Computed values

Formula; Space group; System; Theory; Remark; Result; lab value
Al2B2N3As; R3m; -; PET-OMAD-S (machine-learned potential); -; compression modulus 188 GPa; -
trigonal Ga2N3P3Sc4; P3m1, no. 156; -; HSEsol; -; calculated energy band gap 0.93 eV; -
trigonal AgAl3Cu2; P-3m1, no. 164; -; MVS; -; D(E) averaged from about 0.2 eV below to about 0.2 eV above EF 0.331 states/eV per atom; -
cubic InMn2Pt; F-43m, no. 216; -; GGA-PBEsol; -; V/N 15.3 A^3/atom; -
tetragonal Bi2Rb2Sc2Te; I4/mmm, no. 139; -; r²SCAN; -; D(E) averaged from about 0.2 eV below to about 0.2 eV above EF 0.259 states/eV per atom; -
monoclinic BiNb2Ni; P21/m, no. 11; -; AM05; -; D(E) averaged from about 0.2 eV below to about 0.2 eV above EF 0.851 states/eV per atom; -
Ga3AlSe3S; P3m1; +1.5% biaxial strain in the (0001) plane; PET-MAD-S 1.6+D3(BJ) (machine-learned potential); -; "strain energy 4.103 meV per atom; average in-plane stress (σxx + σyy)/2 (tensile > 0) 1.795 GPa"; -
AgCu7; Fm-3m; -; r²SCAN; -; "D(E) averaged from about 0.2 eV below to about 0.2 eV above EF 0.296 states/eV per atom; Hill-averaged shear modulus GH 57.76 GPa; modulus of elasticity (Hill average) 153.7 GPa; c11 190.4 GPa; c12 131.8 GPa; c44 90.81 GPa"; -
rhombohedral Cu4Ga3Zn; R-3m, no. 166; lattice parameters set to Co4ZnGa3 values; r²SCAN; -; D(E) averaged from about 0.2 eV below to about 0.2 eV above EF 0.191 states/eV per atom; -
tetragonal AlGd3O; P-4m2, no. 115; P = 3 GPa; vdW-DF-cx+U; -; calculated energy band gap 0.00 eV; -
rhombohedral Cr3GaMn2S8; R-3m, no. 166; -; HSE; not the ground state; net magnetization 1.36 μB/atom; -
tetragonal C5H12S4; I-4, no. 82; -; rVV10; -; ΔHf -0.15 eV per atom; -
orthorhombic Al4CuIrNi2; Pmm2, no. 25; -; GGA-PBEsol; -; V/N 12.5 A^3/atom; -
monoclinic CuMnNaSe2; Cm, no. 8; -; GGA-PBEsol; doubtful; orientationally averaged effective hole mass (harmonic average) 0.346 m₀; -
hexagonal Al2BaFe2O7; P63/m, no. 176; P = 4.5 GPa; GGA-PBEsol; doubtful: the gap is so narrow that the bands may be inverted; average electron effective mass 3.38 m₀; -
trigonal Cu3Nb2S8; P-3m1, no. 164; lattice parameters set to Pd3Nb2S8 values; r2SCAN+D3(BJ); -; highest spin magnetic moment among all atomic sites 0.343 Bohr magnetons; -
orthorhombic Ba2Bi2Sn; Cmc21, no. 36; -; PET-OMat-S (machine-learned potential); without LO-TO splitting; highest optical phonon frequency at Γ 125 cm⁻¹; -
trigonal Cl2Mg2Te; P-3m1, no. 164; -; rev-vdW-DF2; -; average electron effective mass 0.39 m₀; -
tetragonal Ba3Lu2O6; I4/mmm, no. 139; -; r²SCAN; -; "orientationally averaged effective hole mass (harmonic average) 1.522 m₀; median photon energy of the optical transitions 8.694 eV"; -
orthorhombic GeHfO4; Cmmm, no. 65; -; LAK; -; V/N 11.1 A^3/atom; GeHfO4 (I41/a): volume = 10.34 Å³/atom (diffraction)
tetragonal Al3Co4Nb; I4/mmm, no. 139; -; SevenNet-l3i5 (machine-learned potential); -; "Hill-averaged shear modulus GH 59.96 GPa; modulus of elasticity (Hill average) 162.9 GPa; c11 292.3 GPa; c12 112.8 GPa; c13 171.3 GPa; c33 225.5 GPa"; -
trigonal Al2Co2Sn; P-3m1, no. 164; -; PET-OMat-S (machine-learned potential); -; compression modulus 130 GPa; -
rhombohedral In2MgO6Si; R-3, no. 148; lattice parameters set to MgY2SiO6 values; optB88-vdW; -; calculated energy band gap 2.09 eV; -
orthorhombic AlBaO4Pr; Cmcm, no. 63; -; r²SCAN; -; V/N 13.3 A^3/atom; -